Simulation summary

Calculations on C10H8N2 [P2_1/c] (4.5 GPa) with PET-MAD-S 1.6+D3(BJ) (machine-learned potential) yield an average volume per atom of 8 Å^3/atom. When C10H8N2 (P21/c) at ambient pressure is measured, the volume is 10.67 Å³/atom (100 K, diffraction). With r2SCAN, we obtain for Cl1 I1 Mg4 P2 [R-3m] an average volume per atom of 22 Å^3/atom. Calculations on 4Hb-TaS2 (+0.5% biaxial strain parallel to (0001)) with vdW-DF3-opt1 yield an average volume per atom of 19 Å^3/atom. Measurements on unstrained TaS2 (Fmm2) find a volume of 35.06 Å³/atom (diffraction). Calculations on Hf1 Si2 [P6_222] with r2SCAN yield an average volume per atom of 16 Å^3/atom. When Hf1 Si2 (Cmcm) is measured, the volume is 16.23 Å³/atom (diffraction).